formula	space group	case	observed	method	remark	result
w-BN	-	-1% biaxial strain in the (11-20) plane	BN (hexagonal (layered), P63/mmc): smallest direct gap 6.42 eV (film, 300 K, photocurrent excitation spectroscopy)	LDA	-	calculated smallest direct gap 8.112 eV
KNaSbH	P3m1	-	-	r2SCAN	-	static dielectric constant 11
A15 V3Ir	Pm-3n	-3% uniaxial strain along [001]	-	HSE06	-	lowest optical phonon at the zone centre (negative if imaginary) 149.2 cm⁻¹
CsTlAg2Br3Cl	P1	-	-	HSE06	-	formation energy -1.0 eV/atom
SrAg2S2	I4/mmm	-	-	SevenNet-0 (machine-learned potential)	-	elastic constant C44 1.43 GPa; Poisson's ratio (Hill average) 0.419; longitudinal speed of sound in a polycrystal 3.529 km/s; transverse speed of sound in a polycrystal 1.315 km/s; elastic Debye temperature 159.0 K
Mg3BN3	P63/mmc	-0.75% biaxial strain in the (0001) plane	unstrained Mg3BN3 (P63/mmc): volume 12.46 Å³/atom (diffraction)	r2SCAN+rVV10	-	volume 12 Å³/atom
BaAuAl2Ge	I4mm	-	-	SevenNet-0 (machine-learned potential)	-	lowest optical phonon at the zone centre (negative if imaginary) 59.72 cm⁻¹
ScNb2Mn3	P4/mmm	-	-	r2SCAN	doubtful: the run may have ended in a false, metastable or unconverged electronic or spin state	lowest optical phonon at the zone centre (negative if imaginary) 94.34 cm⁻¹
LiZrPdAl	F-43m	-	-	WC	-	volume 16 Å³/atom
Au4AgSn3	Pmm2	+2% uniaxial strain along [001], other dimensions held	-	r2SCAN	-	density of states within about 0.2 eV of the Fermi level 0.375 states/eV per atom; energy relative to the unstrained cell 2.527 meV/atom; uniaxial stress, positive in tension 1.766 GPa
TaNbN	P4/nmm	-	-	PBEsol	-	density of states within about 0.2 eV of the Fermi level 0.564 states/eV per atom; shear modulus (Hill average) 122.7 GPa; Young's modulus (Hill average) 320.6 GPa; elastic constant C11 465.6 GPa; elastic constant C12 183.8 GPa; elastic constant C13 188.2 GPa
InGa4AlNAs5	Cm	-	-	r2SCAN	-	density 5.240 g/cm³; mean distance to the nearest neighbour 2.300 Å; lattice constant a 20.25 Å; lattice constant b 3.939 Å; lattice constant c 6.812 Å; β of the conventional cell 109.3 °
CsNa2LaI6	R3	-	-	HSE06	-	calculated smallest direct gap 4.499 eV
Sr4SbPBr2	I-4m2	at 2 GPa	-	DD-PBE0	-	calculated smallest direct gap 1.883 eV
Sc3Ir2Ni	Cmmm	-	-	PBEsol	-	longitudinal speed of sound in a polycrystal 4.827 km/s; transverse speed of sound in a polycrystal 2.368 km/s; elastic Debye temperature 314.5 K
SnSiGe2	P-4m2	at 0.5 GPa	-	r2SCAN	-	volume 25 Å³/atom
Ta3Mo2Rh	P4/mmm	-	-	LDA	-	density of states within about 0.2 eV of the Fermi level 0.670 states/eV per atom
Hf2TaSi6	C222	-	-	PBEsol	-	elastic Debye temperature 514.7 K
Ga3AlSb3N	Pmm2	-	-	HSE06	-	density of states within about 0.4 eV of the Fermi level 0.090 states/eV per atom
La3SnO	Pm-3m	-	-	r2SCAN	-	density of states within about 0.2 eV of the Fermi level 0.933 states/eV per atom; Drude plasma energy (mean over directions) 4.750 eV; resistivity times mean free path, ρλ (mean over directions) 11.04 10⁻¹⁶ Ω m²
Y6In2O	Fm-3m	-	-	LDA	-	calculated band gap 0.0 eV
GeSi5	Imm2	-	-	r2SCAN	-	calculated band gap 0.7 eV
In3N2P	I-4m2	-	-	HSE06	-	volume 18 Å³/atom
LiNiP	P4/nmm	-	-	PBEsol	-	formation energy -0.6 eV/atom
AlBN2	P3m1	at 10 GPa	-	r2SCAN	-	lattice constant a 2.820 Å; lattice constant c 4.604 Å; density 3.447 g/cm³; mean distance to the nearest neighbour 1.625 Å; shortest distance from N to its first shell of neighbours 1.507 Å; longest distance from N to its first shell of neighbours 1.861 Å
Zr3AgZn2	P4/mmm	+1.6% biaxial strain in the (001) plane	-	rev-vdW-DF2	-	calculated band gap 0.0 eV
Hf2TiS4Se2	P3m1	-	-	TASK	doubtful	electron effective mass 1.03 m_e
BiSbAlS4Br	Cm	-	-	r2SCAN+D3(BJ)	-	volume 23 Å³/atom
Ge3Si5	R3m	-0.8% uniaxial strain along [0001]	-	HSE12s	-	calculated band gap 1.0 eV
CsScO2	P4/nmm	-	-	PET-OMAD-S (machine-learned potential)	-	elastic constant C44 23.01 GPa; Poisson's ratio (Hill average) 0.250; longitudinal speed of sound in a polycrystal 3.849 km/s; transverse speed of sound in a polycrystal 2.221 km/s; elastic Debye temperature 275.6 K
BeAg2HfTe3Se	P1	-	-	PET-OMAD-S (machine-learned potential)	without LO-TO splitting	highest zone-center phonon 445 cm-1
TlBiSTe	R3m	-	-	r2SCAN	without LO-TO splitting	highest zone-center phonon 177 cm-1